formula & space group & system & method & volume [Å³/atom] & experimental value \\
\hline
Zr₇Y₃Si₈ & P1, No. 1 & - & r²SCAN & 20 & - \\
IrCoMnSi & I-4m2, No. 119 & - & r²SCAN & 13 & - \\
MnRbCl₄ & P4/mmm, No. 123 & - & r²SCAN+U & 30 & - \\
NiFeSi & Pnma, No. 62 & spin-unpolarized & r²SCAN & 11 & - \\
YbO & P63/mmc & no spin & r²SCAN & 14 & YbO (Fm-3m): volume = 14.35 Å³/atom (diffraction) \\
Al₅Pd₂Ce & Immm, No. 71 & - & r²SCAN & 18 & - \\
Hg₂CuCs₂O₄ & P-1, No. 2 & - & r²SCAN+rVV10 & 23 & - \\
Ni₂Sc₂GeTe & P-4m2, No. 115 & - & r²SCAN & 18 & - \\
Pd₂AgKF₆ & Pmn2₁, No. 31 & - & r²SCAN & 15 & - \\
GaCsO₂ & Ima2, No. 46 & - & r²SCAN & 18 & - \\
VO(SO4) & P4/n & - & PBE & 14 & VO(SO4) (Pnma): volume = 11.72 Å³/atom (diffraction) \\
VCdF₄ & P2/c, No. 13 & - & r²SCAN & 14 & - \\
Fe₂NbP₂ & Pnma, No. 62 & - & r²SCAN & 12 & - \\
RhFe₇ & Im-3m, No. 229 & - & r²SCAN & 12 & - \\
ThTe & Fm-3m & - & PBE & 31 & ThTe (Pm-3m): volume = 28.27 Å³/atom (diffraction) \\
Ba4TiSnO8 & Cmmm & - & r²SCAN & 16 & - \\